vaterite LuBO3 (#15); r²SCAN0; ΔEf -3.41 eV per atom
Heusler Pd2HfSn; r2SCAN; volumetric mass density 12.00 g/cm3; ΔE vs. competing phases 59 meV per atom; cohesive energy 5.16 eV per atom; DOS at EF 0.38 per eV per atom
Bi2GeTe4 (#166); HSE06; calculated bandgap energy 1.00 eV; vs experiment: band gap 0.23 eV
smirnite (Bi2O2(TeO3)); the study of doping limits (r²SCAN+rVV10, against HSE06's band edges); p-type pinning level E_pin − E_VBM 1.42 eV; n-type Fermi-level pinning position below the conduction band edge 0.79 eV
Ga23Ge2As23 (#156); r2SCAN; calculated bandgap energy 0.00 eV
YbCN2 (#166); r2SCAN; ΔEf -0.97 eV per atom
HfZrSi2O8 (#119); DD-r²SCANH with spin-orbit coupling; excess of the smallest direct bandgap over the fundamental bandgap at the DD-r2SCANH level 0.40 eV
Zn2Al2Te5 (#4); HSEsol; ΔEf -0.57 eV per atom
Ge (#65); r²SCAN+rVV10; average volume per atom 22.9 Å^3/atom; vs experiment: Ge (Fd-3m): volume 22.64 Å³/atom (298 K, diffraction)
La3O3(O2)2 (#12); r2SCAN; G-modulus 33 GPa; E 82 GPa
ZnBePN3 (#33); r2SCAN; ΔEf -0.82 eV per atom
Zr3Pt2C2 (#166); r2SCAN; volumetric mass density 10.51 g/cm3; ΔE vs. competing phases 226 meV per atom; cohesive energy 7.08 eV per atom; DOS at EF 0.47 per eV per atom
CuIn11W12O48 (Cm); r²SCAN+U; calculated bandgap energy 0.61 eV
Cu2GaAlO4 (#15), N-on-O substitution (N(O)); r²SCAN, against HSE06's band edges; acceptor ionisation energy (EA − EV) 0.60 eV; depth of the defect's deepest level from the nearer band edge 0.60 eV; E_peak of the acceptor emission 2.23 eV; defect capture barrier Eb (classical) 8.10 eV
MgS (F-43m); r²SCAN, averaged at 300 K, over all directions; direction-averaged hole mass 1.58 m0
GaTaN2 (#194); r2SCAN; ΔEf -0.69 eV per atom
CaY6ThC10 (#6); r2SCAN; average volume per atom 16.5 Å^3/atom
Cu2InAlSeS3 (#1); HSE06; calculated bandgap energy 1.91 eV
SrLaZnNbO6 (P21); HSE06; average volume per atom 12.8 Å^3/atom
TaNF2 (#63); r²SCAN+rVV10; average volume per atom 13.1 Å^3/atom
LaInTi2Sb2O12 (#13); r2SCAN; volumetric mass density 5.75 g/cm3; ΔE vs. competing phases 14 meV per atom; cohesive energy 5.59 eV per atom
OsIrSiP7 (#4), (010) surface; r2SCAN (remark: may be polar); γ_surf 1.58 J/m2
NiCu6Ge (#123), (112) surface, spin-unpolarized; r2SCAN; γ_surf 1.36 J/m2
V15CuC16 (#229), spin-unpolarized; r2SCAN; average volume per atom 8.9 Å^3/atom